Calculated properties

- HfTi2TaN4 (P2/m): PET-OMat-S (machine-learned potential) incompressibility 269 GPa
- In8Se5S3 (P3m1): MACE-MPA-0+D3(BJ) (machine-learned potential) incompressibility 29 GPa
- face-centered cubic gold: PBE incompressibility 141 GPa; vs lab value: bulk modulus = 173.2 GPa (298 K, isothermal)
- GdGa2AlO6 (Cm): SevenNet-l3i5 (machine-learned potential) incompressibility 126 GPa
- LiInTe2 (lithium indium ditelluride) (R-3m): SevenNet-l3i5 (machine-learned potential) incompressibility 31 GPa
- ordered HgS0.5Se0.5 (P3m1): PBE+D3(BJ) incompressibility 51 GPa
- Mg4Zn3O7 (Imm2): rigid-ion Morse (force field) incompressibility 177 GPa
- TaInO2 (P-6m2): SevenNet-0 (machine-learned potential) incompressibility 116 GPa
- body-centered cubic columbium: LDA incompressibility 192 GPa; vs lab value: bulk modulus = 170.2 GPa (bcc)
- CuCo2Ni (P3m1): PET-OMat-S (machine-learned potential) incompressibility 175 GPa
- W (Im-3m): revPBE incompressibility 299 GPa; vs lab value: bulk modulus = 310 GPa (soft)
- hexagonal diamond elemental silicon: PBE incompressibility 89 GPa; vs lab value: Si (diamond, Fd-3m): bulk modulus = 97.9 GPa (isothermal)
- LiPt (Pm-3m): AM05 incompressibility 123 GPa
- SrNbO2Se (P4/mmm): LDA incompressibility 135 GPa
- CsCl-type RuTi: r2SCAN incompressibility 235 GPa
- ordered Sc0.5In0.5N (P4/mmm): PBEsol incompressibility 194 GPa
- InC (Fm-3m): PBEsol incompressibility 142 GPa
- YF3 (yttrium(III) fluoride) (Pm-3m): r2SCAN+SOC incompressibility 78 GPa
- InGaAlP3 (P3m1): GFN1-xTB (tight binding) incompressibility 71 GPa
- La3Sn (Pm-3m): LDA incompressibility 51 GPa
- In3P2Sb (P3m1): LDA incompressibility 60 GPa
- willemite-II trisilicon tetranitride (I-43d): PBEsol incompressibility 260 GPa; vs lab value: Si3N4 (P63/m): bulk modulus = 270 GPa (equation of state)
- BaAg2ZrTe4 (Cmm2): r2SCAN incompressibility 21 GPa
- Fe2Mn3Ni3 (Pmmm): PET-OMat-S (machine-learned potential) incompressibility 104 GPa